Calculated properties

BN (space group P-6m2, #187) by hybrid DFT (HSE06) -> theoretical minimum vertical band gap 5.807 eV; vs experiment: BN (hexagonal (layered), P63/mmc): smallest direct gap = 6.42 eV (film, 300 K, photocurrent excitation spectroscopy)
Si<sub>3</sub>C<sub>5</sub> (space group Cm, #8), two-dimensional crystal, 1L by HSE06@PBE -> theoretical minimum vertical band gap 2.134 eV